Formula	Space group	System	lab value	Functional	Volume per atom [Å³ per atom]
Ag4AlAu4	Cm	under biaxial strain of +2% in the (001) plane	-	PBEsol	17
Ag3SiTe4	Pmn21	-	-	PBEsol	29
C4H5BrClN3	P-1	-	volume = 11.97 Å³/atom (158 K, diffraction)	HSE06+D3	12
Co4Ge2Si2V3	Immm	-	-	r²SCAN+rVV10	12